DFT results

With DFT-HSE06, we obtain for substitutional Pb in hcp Ag (on 1 of 36 sublattice sites) (remark: doubtful: it includes the strain energy of another functional's geometry) a substitution energy of -0.1 eV.
Calculations on a neutral Zr-site vacancy in a sheet of Zr2TiS6 (periodic cell with 27 atoms) with DFT-r2SCAN yield a geometric thickness (center to center of the outermost atoms) of 3.058 angstrom, a mean outward relaxation of the nearest neighbours around the defect of -0.293 angstrom and a largest displacement of a host atom of 1.881 angstrom.
With DFT-r2SCAN, we obtain for Zn on the Pt site (next to 4 Ag and 8 Pt) in ZrPt6Ag (P4/mmm) (dopant: Zn, 4.17%) an electronic DOS in a window of about ±0.4 eV centered on the Fermi energy of 0.667 states/eV per atom.
With N12, we obtain for Se substituting for S (site 1 of 3) in La3CrAlS7 (P63) (1 in 14) (remark: doubtful: the moment doesn't fit the electron count, so bands are partly filled on this k-mesh) a theoretical largest Eg near the Fermi energy of 0.336 eV and a theoretical gap between the highest occupied and lowest unoccupied levels of 0.000 eV.
With r2SCAN+rVV10, we obtain for a neutral S-site vacancy in SrTlSCl (R3m) (periodic cell with 28 atoms) a mean outward relaxation of the nearest neighbours around the defect of -0.146 angstrom and a largest displacement of a host atom of 0.382 angstrom.
Calculations on Y3ZnGa3Ge2 (P-62m) with DFT-r2SCAN yield an enthalpy of formation of -0.7 eV atom⁻¹.
With DFT-r2SCAN, we obtain for Hf2Zr4CO2 (C2/m) an average bond length from Zr to its 3 closest atoms of 2.304 angstrom and an average bond length from Hf to its 3 closest atoms of 2.269 angstrom.
With GAM, we obtain for the (001) surface of Ba2Se3 (P-1) (13.0 Å film) a surface formation energy of 0.2 J/m2.
With DFT (LDA), we obtain for RuPdNi2B2 (Fmm2) (remark: doubtful: the average over energy may be far from the value at the Fermi level itself, and can even change the other way) an electronic DOS in a window of about ±0.4 eV centered on the Fermi energy of 0.717 states/eV per atom.
Calculations on Nb on the Zr site (site 1 of 3) in Zr5TiN6 (C2/m) (on 1 of 15 sublattice sites) with PET-OMat-S (machine-learned potential) yield a substitution energy of 1.6 eV.
With HSEsol, we obtain for the (11-20) face of CdInSbS (R3m) (8.8 Å thick film) a theoretical E_gap of 1.8 eV.
Calculations on In on the Nb site (3-fold site) in Ba5Nb4O15 (P-3m1) (on 1 of 4 sublattice sites) with revM06 (remark: doubtful) yield a theoretical largest Eg near the Fermi energy of 1.712 eV. In experiments on undoped Ba5Nb4O15 (P-3m1), the band gap is 3.59 eV (powder, UV-vis diffuse reflectance).
With PBEsol+DMFT, we obtain for IrRhZnIn (P-43m) a largest lasting magnetic moment of any d shell in the paramagnetic regime of 0.064 μ_B, an instantaneous d-shell moment (maximum over sites) of 1.118 μ_B and a QP mass enhancement of 1.074.
With SevenNet-0 (machine-learned potential), we obtain for a neutral O vacancy in La4Cu2O (I4/mmm) (35-atom cell, from the pure elements) (remark: doubtful: it relaxed to a cell whose proportions differ from the given one's by over 8%) a defect formation energy of 6.1 eV.
Calculations on PtSeTe (P3m1) with r2SCAN+rVV10 yield a unit-cell parameter a of 3.910 angstrom and a lattice constant c of 5.144 angstrom.
With DFT-PBEsol, we obtain for the (110) surface of Cd2OSe (Cmc21) (10.8 Å film) (remark: doubtful: the cells may differ in a second way, such as a distortion that only some of them made, so their differences needn't come from the stated change) an ionization energy of 5.6 eV.
Calculations on a neutral Al-on-Ba antisite in BaAlBO3F2 (P6_3/m) (48-atom supercell, elemental reference states) with DFT-HSE06 yield a defect formation energy of 5.9 eV.
Calculations on vanadium on the Mo site in beta-Mn-type Mo3Al2C (on 1 of 12 sublattice sites) with DFT-PBEsol yield a substitution energy of -0.6 eV.
Calculations on the (010) surface of TaMoN (Cm) (4.4 Å film) with DFT-r2SCAN yield an electronic DOS in a window of about ±0.2 eV centered on the Fermi energy of 0.459 states/eV per atom.
Calculations on a sheet of HfTa2Te6 (C2/m) (2 layers) with rVV10 yield a theoretical E_gap of 0.0 eV.
With DFT-PBEsol, we obtain for the neutral Li interstitial in Engel's salt (KMgH9C2O10) (46-atom supercell, elemental reference states) a defect formation energy of 1.1 eV.
Calculations on the (100) face of Zn2SnGeAs4 (I-4) (11.5 Å thick film) with DFT-r2SCAN yield an ionization energy of 5.2 eV.
With GW (G0W0 from r2SCAN), we obtain for ordered Zr0.75Ti0.25S2 (R-3m) a theoretical E_gap of 1.6 eV.
Calculations on the (110) face of CdSiP2 (I-42d) (14.0 Å thick film) with HISS+SOC yield a theoretical E_gap of 2.1 eV. In the lab, bulk CdSiP2 (I-42d) shows a band gap of 2.1 eV (single crystal).